Sn2LaKO6 [Imm2], with the lattice vectors of KLaTi2O6 | PBEsol | computed smallest valence-to-conduction band gap at the same k-point 3.261 eV
In2Zn3O6 [R3m], (0001) biaxial strain, ε = -1.5% | HSE06 | computed smallest valence-to-conduction band gap at the same k-point 2.296 eV | E_strain 5.845 meV per atom | average in-plane stress (σ_xx + σ_yy)/2 (tensile > 0) -5.033 GPa [lab value: unstrained In2Zn3O6 (lamellar, wurtzite-type ZnO slabs interspersed with InO3 lamella, R-3m): band gap = 2.6 eV]
Sr2Ga2Si2PN5 [P1] | HLE17 | computed smallest valence-to-conduction band gap at the same k-point 2.785 eV
Mg6GeO8 [Fm-3m] | r²SCAN | computed smallest valence-to-conduction band gap at the same k-point 5.148 eV
potassium hexafluoroarsenate [R-3] | r²SCAN | computed smallest valence-to-conduction band gap at the same k-point 6.606 eV
Cu2ZnCdV2O8 [C2/m], +1.5% biaxial strain in the (001) plane | DD-RSH-CAM | computed smallest valence-to-conduction band gap at the same k-point 3.768 eV
rhombohedral potassium niobate [R3m] | DD-PBE0 | computed smallest valence-to-conduction band gap at the same k-point 4.797 eV
litharge (lead(II) oxide), uniaxially strained by +3% along [001], zero transverse strain | rMGGAC | computed smallest valence-to-conduction band gap at the same k-point 2.729 eV [lab value: unstrained PbO (P4/nmm): smallest direct gap = 2.84 eV (300 K, optical absorption)]
Be2PN3 [Cmc2_1] | vdW-DF3-opt2 | computed smallest valence-to-conduction band gap at the same k-point 5.051 eV
MgSiO3 [P21/m] | rVV10 | computed smallest valence-to-conduction band gap at the same k-point 4.609 eV [lab value: MgSiO3 (enstatite, Pbca): band gap = 8.8 eV (300 K, normal-incidence specular reflectance)]
MgCdTe2 [R3m] | revM06 | computed smallest valence-to-conduction band gap at the same k-point 3.639 eV
SnSi5C6 [P-4m2] | M11 | computed smallest valence-to-conduction band gap at the same k-point 6.850 eV